First-principles data

DFT-HSE06 run on LiGdCu8Cd2Sn4Se4S12 in Pm finished: computed energy band gap = 1.13 eV
DFT-r2SCAN run on CoNiRhZn in F-43m finished: maximum magnetic moment on an individual atom = 2.24 μB, μ_0M_s = 0.71 T, modulus of the electron spin polarization P(E_F) = 87 %, energy of the lowest non-ferromagnetic order relative to the ferromagnetic state = 63 meV per magnetic atom
DFT-r2SCAN run on NpZrC2 in R-3m finished: enthalpy of formation = -0.61 eV per atom
r²SCAN+rVV10 run on Sr2Mg2As2S in R-3m finished: shear modulus μ = 39 GPa, elastic modulus = 94 GPa
DFT-r2SCAN run on Ba13Ta16O48 in P-6m2 finished: magnetic moment per atom = 0.00 μB/atom
r²SCAN+rVV10 run on BaRhPd7Bi24 in R3, (11-23) surface finished: surface energy = 0.71 J m-2
DFT-HSE06 run on titanium(III) oxide in Immm finished: maximum magnetic moment on an individual atom = 0.63 μB, μ_0M_s = 0.00 T
r²SCAN+rVV10, with faces that a learned potential relaxed and DFT didn't run on Cs2V3Sn2Sb3 in R-3m finished: formation energy of a 5 nm nanoparticle from MLIP-relaxed slabs (no DFT relaxation) = -0.236 eV per atom
r²SCAN+rVV10 run on Li3As4O12 in C2/m finished: compression modulus = 97 GPa
r²SCAN+rVV10 run on BaLuYSn2Se in Amm2 finished: compression modulus = 61 GPa
an estimate of Ce³⁺'s light (PBEsol ΔSCF and a learned potential's force constants, scaled to measurement) run on pyrochlore lanthanum hafnate in Fd-3m finished: estimated Ce³⁺ 5d→4f emission energy = 3.37 eV
DFT-r2SCAN run on Nb5WOs2 in P-4m2 finished: ρ = 12.73 g/cm3, decomposition energy (negative if stable) = 0 meV/atom, cohesive energy E_c = 7.31 eV per atom, density of states at the Fermi energy = 0.44 per eV per atom
r²SCAN+rVV10 run on CaAlGeN3 in P21 finished: ρ = 4.04 g/cm3, decomposition energy (negative if stable) = -9 meV/atom, cohesive energy E_c = 5.22 eV per atom
DFT-HSE06 run on ordered Cd0.25Zn0.75Te in I-42m finished: computed energy band gap = 1.99 eV
DFT-r2SCAN run on NaFePt2 in Pnma finished: magnetic moment per atom = 0.00 μB/atom
DFT-HSE06 run on K2BeSiS4 in P2/c finished: computed E_g^dir = 4.38 eV
r²SCAN+rVV10 run on MgIn30TcSe40S8 in P1 (remark: the magnetic order is undecided) finished: magnetic moment per atom = 0.04 μB/atom
DFT-r2SCAN run on W22N23 in Cmmm finished: mean atomic volume = 11.5 Å^3/atom
DFT-r2SCAN run on Co8Ir15Zn9 in P-6m2 finished: ρ = 15.39 g/cm3, decomposition energy (negative if stable) = 32 meV/atom, cohesive energy E_c = 5.04 eV per atom, density of states at the Fermi energy = 0.47 per eV per atom
DFT-r2SCAN run on silver molybdate in Fddd finished: mean atomic volume = 15.4 Å^3/atom [experiment: Ag2MoO4 (Fd-3m): volume = 14.45 Å³/atom (298 K, diffraction)]
PBE0 run on Ba7Ca8Cu(O2)16 in P1 finished: computed energy band gap = 3.87 eV
DFT-r2SCAN run on ordered Zr0.5Ti1.5Si in Fmm2 finished: mean E_vac for a set of vacancies = 2.88 eV
DFT-r2SCAN run on Hf8Zr7SbO32 in Cmm2 finished: magnetic moment per atom = 0.00 μB/atom
DFT-r2SCAN run on Pd4Ag3Hg in P4/mmm finished: magnetic moment per atom = 0.00 μB/atom